rhombohedral Ge9C (space group R3m) was studied in PET-MAD-S 1.6 (machine-learned potential), where its mean atomic volume equals 20.7 Å³/atom.
Within PET-OMat-S (machine-learned potential), tetragonal Be12Fe (space group I4/mmm) is found to have a mean atomic volume of 8.0 Å³/atom.
orthorhombic copper(I) gallium oxide (CuGaO2) (space group Cmc2_1) was studied in DFT (LDA), where its mean atomic volume equals 11.2 Å³/atom. Experiment gives CuGaO2 (R-3m) a volume of 11.32 Å³/atom (diffraction).
monoclinic InScO3 (space group C2/m) (under biaxial strain of +1% in the (010) plane) was studied in DFT (PBE), where its mean atomic volume equals 13.2 Å³/atom.
Within DFT (PBE), cubic NaLi2 (space group Fd-3m) (at a pressure of 2.5 GPa) is found to have a mean atomic volume of 22.7 Å³/atom.
Within DFT (LDA), WGe2SiO8 (space group Immm) (-2.4% biaxial strain in the (001) plane) is found to have a mean atomic volume of 9.1 Å³/atom.
Within DFT (PBE), tetragonal IrVO4 (space group P-42_1m) is found to have a mean atomic volume of 10.5 Å³/atom.
rhombohedral ordered Ga0.5Al1.5O3 (space group R3) ([11-20] axis strained uniaxially by +2%) was studied in DFT (PBEsol), where its mean atomic volume equals 8.9 Å³/atom.
Within PBE+U, Sr2CoGaO5 (space group Fmmm) is found to have a mean atomic volume of 13.8 Å³/atom.
Within PET-OMat-S (machine-learned potential), tetragonal Hf4CSb4 (space group I4/mmm) is found to have a mean atomic volume of 30.7 Å³/atom.
Within DFT (r2SCAN), monoclinic ordered ZnS0.5Se0.5 (space group Cm) is found to have a mean atomic volume of 21.1 Å³/atom.
rhombohedral ordered Cd0.25Zn0.75O (space group R3m) was studied in DFT (PBEsol), where its mean atomic volume equals 12.8 Å³/atom.
Within EAM (force field), rhombohedral Co2Cu3Al2 (space group R3m) (under biaxial strain of +0.5% in the (0001) plane) is found to have a mean atomic volume of 13.0 Å³/atom.
Within DFT (LDA), tetragonal PbCaVO4 (space group I4mm) is found to have a mean atomic volume of 12.1 Å³/atom.
Within PET-MAD-S 1.6 (machine-learned potential), cubic aluminium antimonide (under biaxial strain of +3% in the (110) plane) is found to have a mean atomic volume of 30.8 Å³/atom. In the lab, unstrained AlSb (F-43m) shows a volume of 28.86 Å³/atom (diffraction).
Within PET-OMAD-S (machine-learned potential), monoclinic ordered CdS0.375Se0.625 (space group P2/m) is found to have a mean atomic volume of 21.4 Å³/atom.